First-principles data

When Cs2TlFeF6 (Fm-3m) is calculated with HSE06, the largest on-site spin moment is 4.338 Bohr magnetons.
We ran SevenNet-l3i5 (machine-learned potential) on AlWN2 (P63/mmc) and found that its formation energy from the elements is -0.6 eV per atom.
We ran PBEsol on AlZrCN (P4/mmm) (under biaxial strain of -1.5% in the (001) plane) and found that its V/N is 11 Å³ per atom.
When OsSbSe (P21/c) is calculated with LDA, the V/N is 20 Å³ per atom.
When B2 CoGa is calculated with LAK, the density of states N(E) averaged over approximately EF ± 0.2 eV is 0.495 states/eV per atom and the mean Fermi velocity ⟨vF⟩ is 2.476 10⁵ m/s.
We ran MS2 on a sheet of ordered Zr0.5Ti0.5Se2 and found that its E_vac − EF is 5.4 eV.
When W3TlO9 (P6mm) (under biaxial strain of -2.4% in the (10-10) plane) is calculated with PBEsol, the density of states N(E) averaged over approximately EF ± 0.4 eV is 0.140 states/eV per atom.
We ran PBEsol on In4PAs3 (R3m) (+3% biaxial strain in the (0001) plane) and found that its lattice parameter a is 4.398 Å, its c lattice constant is 41.09 Å, its D_calc is 5.176 g/cc, its average nearest-neighbor distance ⟨dNN⟩ is 2.620 Å, its shortest center-to-vertex distance in the In coordination polyhedron is 2.557 Å and its longest In–X distance (X = first-shell neighbor) is 2.671 Å.
We ran PBE on Na4CdTl3 (P-4m2) and found that its V/N is 27 Å³ per atom.
We ran rev-vdW-DF2 on lonsdaleite Si and found that its V/N is 20 Å³ per atom. Measurements on Si (Fd-3m) find a volume of 20.02 Å³/atom (298 K, diffraction).
We ran PBEsol on TiGeO4 (P-421m) (remark: without LO-TO splitting) and found that its highest-frequency Γ mode without LO–TO splitting is 799 cm⁻¹.
We ran PBEsol on PtCu2Al (C2/m) (remark: doubtful: it includes the strain energy of another functional's geometry) and found that its formation energy from the elements is -0.4 eV per atom.